DFT results

- LaPd2In (R-3m, rhombohedral): DFT-r2SCAN density of states within about 0.2 eV of the Fermi level 0.513 states/eV per atom, mean Fermi velocity 5.888 10⁵ m/s
- scandium(III) sulfide (Sc2S3) (C2/m, monoclinic): TASK calculated smallest direct gap 2.166 eV; vs experiment: Sc2S3 (Fddd): band gap = 2.53 eV (powder, diffuse reflection spectroscopy)